Simulation summary

Formula  Space group  Case  Functional  Remark  Result  experimental value
Hf₂Si₂V  #127  -  OFR2  -  N(E) within ~0.2 eV of E_F 0.483 states/eV per atom  -
C8H8Br4  P21/c  +1.5% biaxial strain in the (001) plane  TPSSh  -  theoretical E_g^dir 4.363 eV  -
BiTi  #194  initial structure: P63/mmc  LDA  doubtful: it includes the strain energy of another functional's geometry  ΔE relative to the CsCl-type structure -98.51 meV per atom  -
Al₄As₆B₃Sb  #44  -  HSE06  -  theoretical VBM–CBM gap 0.62 eV  -
Pb₃S₃Se₂Zn₂  #166  -  r2SCAN  -  average volume per atom 23.2 Å^3/atom  -
Cu₂NaTe₄V  #111  -  MACE-MPA-0 (machine-learned potential)  -  lowest zone-center optical phonon frequency (negative if imaginary) 47.02 cm-1  -
Au3In2  P-3m1  -  PBEsol  -  average volume per atom 20.8 Å^3/atom  -
trirutile MgO₆Ta₂  -  -  HSE06  -  unit-cell parameter a 4.723 angstrom; lattice constant c 9.185 angstrom; volumetric mass density 7.816 g/cm³; average nearest-neighbor distance 1.987 angstrom; minimum first-shell distance around Ta 1.969 angstrom; longest Ta–neighbour distance in the first coordination sphere 1.990 angstrom  a = 4.71, c = 9.2 Å (tetragonal, FeTa2O6 type)
HLa₂LiO₃  #71  -  r2SCAN  -  theoretical E_g^dir 3.130 eV  -
Br₅ClRb₂Ti  #107  -  PET-OMAD-S (machine-learned potential)  -  average volume per atom 30.7 Å^3/atom  -
wurtzite HgTe  -  -  TM  -  average volume per atom 34.8 Å^3/atom  HgTe (F-43m): volume 33.70 Å³/atom (diffraction)
BaCdPd₂  #59  -  SevenNet-l3i5 (machine-learned potential)  -  average volume per atom 26.3 Å^3/atom  -